DFT results

[MACE-MPA-0 (machine-learned potential)] RbScRu2O6 [I-42m]: volume = 12.0 Å³ per atom
[GFN1-xTB (tight binding)] In₂PAs [P3m1]: volume = 27.2 Å³ per atom
[SevenNet-l3i5 (machine-learned potential)] GeSc₂Se₂Te₂ [I4̄m2], (001) in-plane biaxial strain of +1.6%: volume = 27.4 Å³ per atom
[GGA-PBE] NaTl₂Bi [Fm3̄m]: volume = 30.9 Å³ per atom
[MACE-MPA-0 (machine-learned potential)] Ni₄GeSi₃ [Pm]: volume = 12.5 Å³ per atom
[GGA-PBE] copper pyroarsenate (Cu₂As₂O₇) [C2], (100) in-plane biaxial strain of -2% (remark: not the ground state): volume = 12.9 Å³ per atom [lab value: unstrained Cu2As2O7 (C2/c): volume = 12.40 Å³/atom (293 K, diffraction)]
[PET-OMat-S (machine-learned potential)] TaRe [Cmmm], +0.5% axial strain in the [010] direction: volume = 16.5 Å³ per atom
[GGA-PBEsol] HfW₂N₃ [P3̄m1]: volume = 10.4 Å³ per atom
[PET-OMAD-S (machine-learned potential)] AgPAsI [Pmm2] (remark: doubtful: it relaxed to a cell whose proportions differ from the given one's by over 8%): volume = 23.1 Å³ per atom
[DFT-LDA] RbCdF3 [Pm-3m]: volume = 16.1 Å³ per atom
[GGA-PBE] Ti₂VCN₂ [C2], Imm2-type ordering: volume = 9.5 Å³ per atom
[PET-MAD-S 1.6 (machine-learned potential)] NiZnInBi [P3m1], (0001) in-plane biaxial strain of +1.5%: volume = 20.7 Å³ per atom
[EAM (force field)] Fe2CoNi [Pmmm], +3% biaxial strain in the (100) plane: volume = 11.9 Å³ per atom
[GGA-PBE] cubic perovskite cesium calcium bromide, external pressure of 1.5 GPa: volume = 36.0 Å³ per atom
[DFT-LDA] 1T-tin diselenide [P3̄m1], external pressure of 4 GPa: volume = 22.5 Å³ per atom [lab value: SnSe2 (P-3m1) at ambient pressure: volume = 25.73 Å³/atom (diffraction)]
[r²SCAN] cubic PTO [Pm3̄m]: volume = 12.1 Å³ per atom [lab value: PbTiO3 (P4mm): volume = 12.63 Å³/atom (diffraction)]